Simulation summary

Crystal  Symmetry  Case  expt.  Method  Remark  Result
chalcopyrite CuAlS2  I-42d  -  volume = 18.57 Å³/atom (diffraction)  r2SCAN meta-GGA  -  volume 18.3 Å³ per atom
Ag2MgI4  Cmmm  -  -  PET-OMAD-S+D3(BJ) (machine-learned potential)  -  bulk modulus 36 GPa
CoCuAl4O8  #216  -  -  PBEsol+DMFT  -  largest lasting moment of a d shell in the paramagnet 2.850 μB; largest instantaneous moment of a d shell 2.875 μB
FeRh4ZnPb2  #123  -  -  DFT (PBEsol)  -  longitudinal speed of sound in a polycrystal 4.361 km/s; transverse speed of sound in a polycrystal 1.947 km/s; elastic Debye temperature 262.6 K
MnN2Se2  #164  -1.5% biaxial strain parallel to (0001)  -  PBEsol+DMFT  -  theoretical band gap 0.00 eV
C7H3F2P  #11  -  -  rVV10  doubtful  hole mass (harmonic mean over directions) 3.916 m_e
CuZnO2  #141  -  -  r2SCAN meta-GGA  -  density of states within about 0.2 eV of the Fermi level 0.212 states/eV per atom; spin polarisation near the Fermi level -98.47 %; largest spin moment on one atom 0.620 μB
Ag2HgSiSe3Te  #8  -1.5% biaxial strain parallel to (010)  -  HSE06 hybrid DFT  -  longest distance from Se to its first shell of neighbours 2.794 Å; strain normal to the (010) plane 1.657 %
Ru4PtNi  #6  Amm2 atomic arrangement  -  MACE-MPA-0 (machine-learned potential)  -  volume 13.6 Å³ per atom
Sn6H16O4P2  #2  -0.75% biaxial strain parallel to (100)  -  rVV10  doubtful: it relaxed to a cell whose proportions differ from the given one's by over 8%  volume 15.0 Å³ per atom
CdZn4Se5  #139  at the lattice parameters of PbZn4Se5  -  DFT-LDA  -  density of states within about 0.2 eV of the Fermi level 0.382 states/eV per atom
Nb5O2  #139  -  -  r2SCAN+D3(BJ)  -  bulk modulus 224 GPa
La2Ag3Al  Fmmm  +6.75% shear strain between [001] and [010]  -  vdW-DF-cx  -  density of states within about 0.4 eV of the Fermi level 0.812 states/eV per atom
IrAg2CuAl4  P3m1  -  -  TPSS  doubtful: it includes the strain energy of another functional's geometry  formation energy -0.25 eV per atom
Au8Ge  #139  -  -  vdW-DF3-opt1  -  formation energy 0.04 eV per atom
KBrF6  #166  -  -  DFT (PBEsol)  -  density 2.933 g/cm³; mean distance to the nearest neighbour 2.034 Å; lattice constant a 5.483 Å; lattice constant c 15.20 Å; mean distance from the K site to its 12 nearest neighbours 3.093 Å